Computed values

We ran DFT (PBE) on YCr$_6$Ge$_6$ [P6/mmm, #191] and found that its density is 7.40 g/cm³, its energy above competing phases is 25 meV/atom, its cohesive energy is 4.14 eV/atom and its states at Fermi level is 0.81 per eV per atom.
When CsAuTeS2 [C2/c] is calculated with r²SCAN+rVV10, the density is 5.54 g/cm³, the energy above competing phases is 27 meV/atom and the cohesive energy is 3.21 eV/atom.
We ran r²SCAN+rVV10 on Cs$_3$SbSe$_4$ [I$\bar{4}$3m, #217] and found that its density is 4.38 g/cm³, its energy above competing phases is 42 meV/atom and its cohesive energy is 3.04 eV/atom.
We ran r²SCAN+rVV10 on CdV$_2$SBr$_4$ [P$\bar{3}$m1, #164] and found that its volume is 23.8 Å³ per atom.
We ran r2SCAN meta-GGA on ScWRe$_2$B$_2$ [P$\bar{6}$2m, #189] (spin polarization neglected) and found that its density is 13.86 g/cm³, its cohesive energy is 6.97 eV/atom and its states at Fermi level is 0.51 per eV per atom.
When PdI2Br2 [Cmmm] is calculated with rev-vdW-DF2, the energy of formation is -0.15 eV per atom.
We ran r2SCAN meta-GGA on Zr$_6$Co$_{23}$ [Fm$\bar{3}$m, #225] and found that its net moment is 1.15 μB per atom.
We ran r2SCAN meta-GGA on MgV$_2$H$_7$ [I4/mmm, #139] and found that its density is 3.45 g/cm³, its energy above competing phases is 62 meV/atom, its cohesive energy is 2.93 eV/atom and its states at Fermi level is 0.05 per eV per atom.
When berlinite-type BPO$_4$ is calculated with HSE06 hybrid DFT, the calculated least direct gap is 9.49 eV.
We ran r2SCAN meta-GGA on FeCo$_6$Ga [P$\bar{6}$m2, #187] and found that its net moment is 1.64 μB per atom.
When Na$_4$CoH$_6$ [Im$\bar{3}$m, #229] is calculated with r2SCAN meta-GGA, the net moment is 0.00 μB per atom.
We ran r2SCAN meta-GGA on Au4In3Pb3 [P3m1] and found that its density is 11.57 g/cm³, its energy above competing phases is 8 meV/atom, its cohesive energy is 3.12 eV/atom and its states at Fermi level is 0.35 per eV per atom.
We ran r2SCAN meta-GGA on HfAuAl [F-43m] and found that its volume is 20.3 Å³ per atom.
When TlScSe$_2$ [R$\bar{3}$m, #166] is calculated with r²SCAN+rVV10, the energy of formation is -1.46 eV per atom.
When Mn$_3$(BO$_3$)$_2$ [C2/m, #12] (double counting: following, kelvin: 600) is calculated with PBEsol+DMFT at 600 K, the magnetic ions' share of the states at the poorer edge of the gap by DMFT, taken as 0 if there is no gap or a wide band sets it is 0.0 % and the mean lasting moment of the Mn atoms by DMFT is 4.9 μB.
When TlScS$_2$ [P$\bar{3}$m1, #164] is calculated with r2SCAN meta-GGA, the net moment is 0.00 μB per atom.
We ran r²SCAN+rVV10 on Ca2Mg2As2O [I4/mmm] and found that its calculated band gap is 1.38 eV.
We ran r²SCANh on CaGeN$_2$ [I$\bar{4}$2d, #122] and found that its calculated least direct gap is 4.09 eV and its density is 4.47 g/cm³.
We ran r²SCAN+rVV10 on BaNiS$_2$ [P4/nmm, #129] and found that its largest atomic moment is 1.01 μB, its magnetisation is 0.00 T, its size of the spin polarisation at Fermi level is 0.0 % and its lead of parallel spins over the best other order is -52 meV per magnetic atom.
We ran r2SCAN meta-GGA on MgTaFe4 [F-43m] and found that its density is 8.91 g/cm³, its energy above competing phases is 68 meV/atom, its cohesive energy is 4.70 eV/atom and its states at Fermi level is 0.39 per eV per atom.
We ran r2SCAN meta-GGA on TlCu$_3$O$_2$ [P$\bar{3}$m1, #164] and found that its net moment is 0.00 μB per atom.
When LiBeH$_3$ [C2/c, #15] is calculated with r2SCAN meta-GGA, the net moment is 0.00 μB per atom.
We ran r²SCAN+U on VBrCl$_2$ [C2/c, #15] and found that its density is 3.29 g/cm³ and its energy above competing phases is 5 meV/atom.
As measured, CaSO4 (Cmcm) has a volume of 12.76 Å³/atom (diffraction). When barite-type CaSO4 [Pnma] is calculated with r2SCAN meta-GGA, the volume is 11.8 Å³ per atom.
When Na$_6$OsO$_6$ [R$\bar{3}$, #148] is calculated with r2SCAN meta-GGA, the energy of formation is -1.55 eV per atom.
We ran DFT (PBE) on NdIr$_4$B$_4$ [P4$_2$/n, #86] and found that its density is 13.47 g/cm³, its energy above competing phases is -58 meV/atom and its states at Fermi level is 0.29 per eV per atom.
When Ca$_2$BeN$_2$ [I4/mmm, #139] is calculated with HSE06 hybrid DFT, the calculated band gap is 2.00 eV.
We ran PBE against the same mixture on Cs$_3$Zr$_2$Cl$_9$ [R$\bar{3}$c, #167] (compare: mixture) and found that its energy in PBE above the mixture of its competing phases is 17 meV per atom.
We ran r2SCAN meta-GGA on cubic double perovskite Ba$_2$ZnUO$_6$ and found that its energy of formation is -3.02 eV per atom.
When HgAl$_2$O$_4$ [Fd$\bar{3}$m, #227] is calculated with DFT (PBE), the density is 6.76 g/cm³ and the cohesive energy is 4.92 eV/atom.
We ran r2SCAN meta-GGA on NaFeSe$_2$ [C2/c, #15] and found that its net moment is 0.00 μB per atom.
We ran r²SCANh on CsTlO$_2$ [R$\bar{3}$m, #166] and found that its calculated least direct gap is 2.25 eV, its density is 8.48 g/cm³ and its energy above competing phases is 34 meV/atom.